Compound & Symmetry & Functional & Cell volume per atom [Å³ per atom] & lab value \\
\hline
dititanium nitride & R-3m & PET-MAD-S 1.6 (machine-learned potential) & 12.5 & Ti2N (I41/amd): volume = 12.58 Å³/atom (diffraction) \\
K4Zn3CdO6 & P1 & PBE+D3(BJ) & 16.0 & - \\
ordered CdSe0.75S0.25 & P-43m & PBEsol+D3(BJ) & 26.5 & - \\
ordered CsAuI1.5Cl1.5 & Fmm2 & PBE & 40.0 & - \\
ordered Al0.5In0.25Ga0.25Sb & P-42m & PET-OMat-S (machine-learned potential) & 31.7 & - \\
Sb6Se2Te7 & C2/m & r2SCAN+D3(BJ) & 31.6 & - \\
Ge2BiSbSe5 & Cm & PBE & 28.3 & - \\
ordered Si2.5Ge0.5N4 & R-3m & PBE & 8.7 & - \\